Computed values

* Ta16CuGe4C8Se8 in R3m: r2SCAN volume 16.1 Å³ per atom
* hexagonal intermetallic CoAl3 in P63/mmc: r2SCAN volume 13.8 Å³ per atom
* hexagonal ordered Rb0.5Na0.5DyO2 in P63/mmc: r2SCAN volume 15.3 Å³ per atom
* rhombohedral ScOF in R-3m: r2SCAN+rVV10 volume 10.7 Å³ per atom; vs expt.: ScOF (P21/c): volume 11.46 Å³/atom (diffraction)
* monoclinic Ta4MoS10 (tantalum molybdenum sulfide) in Cm: r2SCAN+rVV10 volume 19.2 Å³ per atom
* monoclinic Ba15EuNi16O32 (barium europium nickel oxide) in Pm: r2SCAN+U volume 15.6 Å³ per atom
* monoclinic ordered IrGe0.5Si0.5 in P21/c: r2SCAN volume 14.8 Å³ per atom
* tetragonal NaCu2Si2 (sodium copper silicide) in I4/mmm: r2SCAN volume 15.7 Å³ per atom
* cubic Ac3Ru4Ge13 (actinium ruthenium germanide) in Pm-3n: r2SCAN volume 20.1 Å³ per atom
* monoclinic Ca2Nd2Mn2O9 (calcium neodymium manganese oxide) in P21/c: HSE06 volume 11.9 Å³ per atom
* trigonal LiScTe2 (lithium scandium telluride) in P-3m1: r2SCAN volume 26.0 Å³ per atom
* monoclinic FeCrO(PO4) in C2/c: r2SCAN+U volume 11.0 Å³ per atom
* tetragonal BaGdB4C4 in P4/mbm: r2SCAN volume 11.8 Å³ per atom
* orthorhombic La3Co4Si2B2Br in Amm2: r2SCAN volume 17.7 Å³ per atom
* tetragonal ScV5O14 (scandium vanadium oxide) in P4/n: r2SCAN+U volume 13.7 Å³ per atom
* cubic Na3B3C20 in Pm-3n: r2SCAN volume 6.5 Å³ per atom
* cubic ordered AlSb0.25As0.75 in P-43m: r2SCANh volume 24.3 Å³ per atom
* Rb3BiS3 in P213: r2SCAN volume 34.6 Å³ per atom
* orthorhombic W32Mo2N35 (tungsten molybdenum nitride) in Cmmm: r2SCAN volume 11.5 Å³ per atom
* TiSiP2TeO12 in P-1: r2SCAN+U+rVV10 volume 12.9 Å³ per atom
* monoclinic Sc3TeS in P21/m: r2SCAN volume 21.2 Å³ per atom
* tetragonal intermetallic PaPt8 in I4/mmm: r2SCAN volume 16.5 Å³ per atom
* AgMg3PdVO4(PO4)2 in C2/c: r2SCAN+rVV10 volume 11.2 Å³ per atom
* hexagonal intermetallic PtIn in P6/mmm: r2SCAN volume 20.5 Å³ per atom
* triclinic Sr16Hf15TeO48 in P1: r2SCAN0 volume 13.6 Å³ per atom
* B17N15 in R3m: HSE06 volume 11.2 Å³ per atom
* PdPS in Pbcn: r2SCAN+rVV10 volume 18.1 Å³ per atom
* monoclinic ordered Cs0.5Li1.5Ni5TeO9 in C2/m: r2SCAN+U volume 11.6 Å³ per atom
* Mn4Co5Sb4 in I4/m: r2SCAN volume 17.5 Å³ per atom
* trigonal PtTe (platinum telluride) in P-3m1: r2SCAN+D4 volume 25.2 Å³ per atom; vs expt.: PtTe (P63/mmc): volume 19.93 Å³/atom (diffraction)
* Ag2GeSeS2 in Cmc21: r2SCAN+rVV10 volume 23.1 Å³ per atom
* tetragonal MgHf3N4 (magnesium hafnium nitride) in I4/mmm: r2SCAN volume 11.3 Å³ per atom